DFT results

Crystal & Symmetry & Case & Theory & Remark & Result & lab value \\
\hline
tetragonal ditantalum boride & I4/mcm & - & DFT-PBEsol & - & formation enthalpy -0.6 eV/atom & - \\
hexagonal tin(IV) oxide & P6$_2$22 & - & DFT-r2SCAN & - & volume 23 Å^3/atom & SnO2 (P42/mnm): volume 11.91 Å³/atom (diffraction) \\
TaNb3Se6 & Pm & +2% biaxial strain in the (001) plane & DFT-PBEsol & - & a-axis lattice constant 6.637 Å; lattice constant b 3.440 Å; lattice constant c 9.011 Å; crystallographic density D$_x$ 7.772 g/cc; mean nearest-neighbor separation 2.569 Å; shortest Nb nearest-neighbour distance 2.514 Å & - \\
monoclinic ordered WSe$_{1.5}$S$_{0.5}$ & Cm & +3% biaxial strain parallel to (100), zero out-of-plane strain & GFN1-xTB (tight binding) & doubtful & electron effective mass 0.62 m0 & - \\
ZrCo6Ge6 & P6/mmm & +2% biaxial strain in the (0001) plane & DFT-PBE & - & volume 14 Å^3/atom & unstrained ZrCo6Ge6 (P6/mmm): volume 13.32 Å³/atom (diffraction) \\
tetragonal ordered Zr$_{0.5}$Ti$_{0.5}$O$_2$ & P$\bar{4}$m2 & at 3 GPa & GW (G₀W₀@PBE) & - & theoretical electronic band gap 3.9 eV & Zr0.5Ti0.5O2 (alloy, Pbcn) at ambient pressure: band gap 3.65 eV (diffuse reflectance at room temperature) \\
trigonal Cd$_2$HgSe$_3$ & P3m1 & - & PET-OMat-S+D3(BJ) (machine-learned potential) & - & volume 29 Å^3/atom & - \\
orthorhombic plumbous fluoride & - & (010) in-plane biaxial strain of -1% & DFT-PBEsol & - & theoretical minimum direct band gap 4.460 eV & unstrained PbF2 (CaF2 type, Fm-3m): band gap 5.0 eV (approximate) \\